Simulation summary

r²SCAN+rVV10 run on YLaSeS2 (Cmc2_1) finished: net magnetic moment μ = 0.00 Bohr magnetons per atom
the Hubbard-I limit (on PBEsol, with multiplets scaled to measurement) run on EuLiOSe (P4/nmm) finished: CT energy (filled bands → 4f) = 2.6 eV, lanthanide valence in the Hubbard-I approximation = 3
r2SCAN meta-GGA run on MoMgLi7O6F3 (P312) finished: volume = 8.7 Å³ per atom
r²SCAN+U run on CoBeSiO4 (I-4) finished: volume = 10.4 Å³ per atom